tetragonal GdSb2O4Cl [P4/mmm]; HSE06; calculated bandgap 1.56 eV
Mg2HgCdTe4 [P3m1]; PBEsol; calculated bandgap 0.56 eV
Ru7Al [Fm-3m], +2.25% shear strain between [110] and [001]; r2SCAN; calculated bandgap 0.00 eV
rhombohedral Sc4Co2NiZn [R-3m], +4.5% strain along [1-100], no Poisson relaxation; r2SCAN; calculated bandgap 0.00 eV
trigonal SrTlO6Cl [P312]; DD-r²SCANH; calculated bandgap 3.58 eV
rhombohedral MgZnSn2O6 [R3]; r2SCAN; calculated bandgap 2.46 eV
trigonal InAl5As3P3 [P3m1], uniaxial strain ε = -0.75% along [11-20]; HSE06; calculated bandgap 1.22 eV
rhombohedral CoCl3 [R-3]; rev-vdW-DF2+SOC; calculated bandgap 1.04 eV
tetragonal Sc2SSe2 [I4_1md], at 2 GPa; PBEsol; calculated bandgap 1.83 eV
tetragonal CdRuNi2C [P4/mmm]; MN15-L; calculated bandgap 0.00 eV
AgAlS2 [Pna21], -1.5% uniaxial strain along [001]; HSE12s; calculated bandgap 3.50 eV; vs measured: unstrained AgAlS2 (chalcopyrite, I-42d): band gap 3.13 eV
tetragonal Ti3Pt4Bi4 [I-42m]; LDA; calculated bandgap 0.27 eV
Sr2AlNbO6 [Fm-3m], +3% biaxial strain in the (001) plane; PBEsol; calculated bandgap 2.87 eV
Cd3Hg2ZnSe6 [P3m1]; HSE06; calculated bandgap 0.73 eV
MnAgCuAl [F-43m], +2% biaxial strain in the (001) plane, other dimensions held; PBEsol; calculated bandgap 0.00 eV
Ruddlesden–Popper Sr3Ti2O7 [I4/mmm]; HSE06; calculated bandgap 3.43 eV; vs measured: band gap 3.14 eV (powder, UV-visible diffuse reflectance)